CsSr(N3)Cl2 (Pm) / HSE06 / calculated minimum direct energy gap 5.71 eV
CaIn2As2 (P63/mmc) / HSE06 / calculated minimum direct energy gap 0.56 eV
CoSiP3 (P21, #4) / HSE06 / calculated minimum direct energy gap 0.84 eV
K2PdH4F8 (P-1, #2) / r2SCAN+rVV10 / calculated minimum direct energy gap 2.35 eV
orthorhombic perovskite SrZrO3 (Pnma, #62) / HSE06 / calculated minimum direct energy gap 5.34 eV
GaGeTe (P-3m1, #164) / r2SCAN+rVV10 / calculated minimum direct energy gap 0.81 eV
MgTe2O5 (Pbcn, #60) / HSE06 / calculated minimum direct energy gap 3.37 eV
SrCa2PN (Cc) / HSE06 / calculated minimum direct energy gap 1.91 eV
PbLuCuSe2S (Pnma) / r2SCAN / calculated minimum direct energy gap 1.76 eV
KBeAs (P63/mmc, #194) / HSE06 / calculated minimum direct energy gap 1.77 eV
MgAl2S4 (I-4, #82) / HSE06 / calculated minimum direct energy gap 4.47 eV; vs measured: MgAl2S4 (Pnma): band gap = 4.14 eV (single crystal, 300 K, optical energy gap)
BaPb2P2 (R3m, #160) / r2SCAN / calculated minimum direct energy gap 0.24 eV
GeSe (Cmc21, #36) / HSE06 / calculated minimum direct energy gap 0.97 eV; vs measured: GeSe (orthorhombic layered, Pnma): smallest direct gap = 1.21 eV (300 K, photoreflectance)
glauberite Na2Ca(SO4)2 / HSE06 / calculated minimum direct energy gap 7.75 eV
Na2SrZnSb2 (Pmn21, #31) / HSE06 / calculated minimum direct energy gap 1.01 eV
CdSb2Po2I4 (P3m1, #156) / HSE06+D3 / calculated minimum direct energy gap 0.91 eV / density 6.82 g cm⁻³ / energy relative to the most stable decomposition products 14 meV atom⁻¹
AgInSiTe4 (I-4, #82) / HSE06 / calculated minimum direct energy gap 1.86 eV
CsGaF3 (P-3m1, #164) / r2SCAN / calculated minimum direct energy gap 5.70 eV
KNO2 (Cm) / HSE06 / calculated minimum direct energy gap 4.67 eV
Sr2AuSb (Fm-3m, #225) / HSE06 / calculated minimum direct energy gap 0.96 eV / density 6.64 g cm⁻³ / energy relative to the most stable decomposition products 16 meV atom⁻¹
K2HgP2O7 (C2/c, #15) / HSE06 / calculated minimum direct energy gap 4.26 eV
KMgAs (P4/nmm, #129) / HSE06 / calculated minimum direct energy gap 1.96 eV / density 2.85 g cm⁻³ / energy relative to the most stable decomposition products -120 meV atom⁻¹
Mg2SnO4 (R3m, #160) / HSE06 / calculated minimum direct energy gap 2.74 eV
Zn10As2S13 (Cm, #8) / HSE06 / calculated minimum direct energy gap 2.42 eV
BaAgTeF (P4/nmm, #129) / HSE06 / calculated minimum direct energy gap 2.52 eV
TlCaF3 (Pnma) / r2SCAN / calculated minimum direct energy gap 4.69 eV
PtSnSe (P213, #198) / HSE06 / calculated minimum direct energy gap 1.10 eV
ordered Zr0.5Ti0.5S2 (P2/m, #10) / HSE06 / calculated minimum direct energy gap 1.29 eV
Au3Sc2InO6 (P63/mcm, #193) / HSE06 / calculated minimum direct energy gap 2.67 eV
wurtzite AlSb (P63mc, #186) / HSE06 / calculated minimum direct energy gap 1.60 eV / density 4.20 g cm⁻³ / energy relative to the most stable decomposition products 7 meV atom⁻¹; vs measured: AlSb (F-43m): smallest direct gap = 2.2 eV (Gamma-point gap), density = 4.26 g/cm³ (300 K)
3R-MoS2 (R3m) / HSE06 / calculated minimum direct energy gap 2.14 eV
Li2CoRhS4 (P2/m) / HSE06 / calculated minimum direct energy gap 2.11 eV